Computed values

monoclinic Ga3N7Sc4 [Cm]
functional: DFT (PBEsol)
atomic volume: 10.5 Å^3/atom

InGa2B2N5 [I-4m2]
functional: PBE+D3(BJ)
hole conductivity effective mass (directional harmonic mean): 0.456 m₀

chalcopyrite CuAlSe2 [I-42d], +3% biaxial strain in the (001) plane, other dimensions held
functional: DFT (PBEsol)
remark: without LO-TO splitting
highest-frequency Γ mode without LO–TO splitting: 332 cm⁻¹

KNdTe2 [R-3m]
functional: DFT (PBEsol)
unit cell dimension a: 4.545 angstrom
lattice parameter c: 24.25 angstrom
calculated density: 5.037 g/cm³
average nearest-neighbour interatomic distance: 3.230 angstrom
experiment: a = 4.578 Å (single crystal, single-crystal X-ray diffraction)

zinc-blende indium monoantimonide [F-43m]
functional: DFT (LDA)
calculated Vickers hardness (empirical relation): 3.408 GPa
longitudinal sound speed in the polycrystalline material: 3.627 km s⁻¹
S-wave velocity of the polycrystalline material: 1.969 km s⁻¹
elastic-constant Debye temperature TD: 202.4 K
experiment: Knoop hardness 223 kgf/mm² (zincblende, 300 K), longitudinal speed of sound 3.59 km/s (293 K), transverse speed of sound 1.91 km/s (293 K), Debye temperature 202 K

tetragonal NbO4Zr [P-4m2]
functional: DFT (PBE)
calculated density: 6.166 g/cm³
average nearest-neighbour interatomic distance: 2.059 angstrom
unit cell dimension a: 3.594 angstrom
lattice parameter c: 5.174 angstrom
average distance from the Nb site to its 4 nearest neighbors: 2.044 angstrom

tetragonal CdMgTe2 [P4/mmm], under uniaxial strain of -1.5% in the [001] direction, other dimensions fixed
functional: DFT (LDA)
lowest optical-branch frequency at the BZ center (negative for an imaginary mode): 23.87 cm⁻¹

cubic Ba2IrMgO6 [Fm-3m]
functional: DFT (PBE)
calculated density: 7.157 g/cm³
average nearest-neighbour interatomic distance: 2.163 angstrom
unit cell dimension a: 8.168 angstrom
average distance from the Mg site to its 6 nearest neighbors: 2.123 angstrom

AlC2Mo3 MAX phase, -2.4% equibiaxial strain in (0001)
functional: DFT (PBEsol)
remark: doubtful
E_strain: 16.50 meV atom⁻¹

GaInS2, sheet
functional: PET-OMAD-S (machine-learned potential)
average two-dimensional elastic modulus E2D: 62.21 N/m

Ag3In3Bi2 [Pm], +2% biaxial strain in the (001) plane
functional: DFT (PBEsol)
mean density of states in a window of roughly ±0.2 eV centred on EF: 0.393 states/eV per atom
E_strain: -0.334 meV atom⁻¹
direction-averaged in-plane stress σip (positive for tension): 0.141 GPa

monoclinic CCu4O6Si [C2], under 4 GPa pressure
functional: DFT (PBE)
maximum first-shell C–neighbour separation r_max: 1.319 angstrom
volumetric change: -7.813 %

monoclinic Al3AsP2 [Cm]
functional: PET-OMat-S (machine-learned potential)
formation enthalpy: -0.57 eV atom⁻¹

fcc elemental potassium
functional: DFT (PBEsol)
bulk modulus: 4 GPa
experiment: K (Im-3m): bulk modulus 3.2 GPa (experimental value quoted from Kittel's table)

orthorhombic I2SSb2Se [Pmn2_1], uniaxial [010] strain of -2.4%
functional: MACE-MPA-0+D3(BJ) (machine-learned potential)
E_strain: 1.536 meV atom⁻¹
uniaxial stress σ (positive in tension): -0.653 GPa

tetragonal PbSSeSn [P4/mmm]
functional: DFT (LDA)
unit cell dimension a: 4.157 angstrom
lattice parameter c: 5.894 angstrom
calculated density: 7.126 g/cm³
average nearest-neighbour interatomic distance: 2.939 angstrom
shortest center-to-vertex distance in the Pb coordination polyhedron: 2.939 angstrom
maximum first-shell Pb–neighbour separation r_max: 2.947 angstrom